[r²SCAN+D4] defect chalcopyrite HgIn2Te4 (space group #82): theoretical lowest direct bandgap = 0.99 eV [expt.: band gap 0.86 eV]
[HSE06+D3] cubic Mg2Si (space group #225): theoretical lowest direct bandgap = 2.75 eV [expt.: smallest direct gap 2.1 eV (fluorite, Γ15 to Γ1 transition, from optical spectra)]
[HSE06+D3] monoclinic Na7Co2O6 (space group #15): theoretical lowest direct bandgap = 2.35 eV
[PBE0] orthorhombic Ag2VI3O11 (space group #61): theoretical lowest direct bandgap = 3.48 eV
[DD-RSH-CAM with spin-orbit coupling] monoclinic CsInTe2 (space group #15), using the r2SCAN-rVV10 relaxed structure: theoretical lowest direct bandgap = 2.67 eV
[PBE] α-CdSO4: theoretical lowest direct bandgap = 3.24 eV
[TASK] monoclinic Na2Ti3O7 (space group #11), at the r²SCAN equilibrium geometry: theoretical lowest direct bandgap = 3.99 eV [expt.: optical gap 3.7 eV (pristine, undoped, UV-vis diffuse reflectance)]
[G0W0 from r²SCAN] monoclinic NaH3Se2O6 (space group #14), at the r²SCAN equilibrium geometry: theoretical lowest direct bandgap = 7.48 eV [expt.: optical gap 4.95 eV (α, single crystal, 293 K, optical absorption edge)]
[G0W0 from r²SCAN] B1 YN, at the r²SCAN equilibrium geometry: theoretical lowest direct bandgap = 1.61 eV [expt.: smallest direct gap 1.45 eV (powder, optical absorption edge)]
[r²SCANh] gamma-CuI (space group #216): theoretical lowest direct bandgap = 2.45 eV [expt.: band gap 2.95 eV (sphalerite, 298 K, direct)]
[HSE06, corrected for spin-orbit coupling] SbO2 (space group Pna21): theoretical lowest direct bandgap = 3.35 eV [expt.: band gap 3.26 eV (powder, UV-vis absorption at room temperature)]
[PBE0] β-GeS2 (space group #14), using the r2SCAN-rVV10 relaxed structure (remark: it relaxed far from the starting structure): theoretical lowest direct bandgap = 4.19 eV
[mBJ] orthorhombic Rb3Ti3O(PO4)3(P2O7) (space group #29), at the r²SCAN equilibrium geometry: theoretical lowest direct bandgap = 3.28 eV [expt.: band gap 3.54 eV (orthorhombic, UV-Vis diffuse reflectance)]
[r²SCANh] rock-salt CaTe (space group Fm-3m), on the r2SCAN+rVV10 structure: theoretical lowest direct bandgap = 3.61 eV
[HSE06] orthorhombic BiMg2VO6 (space group #62): theoretical lowest direct bandgap = 4.70 eV
[HSEsol] TaCl4 (space group C2/m): theoretical lowest direct bandgap = 2.20 eV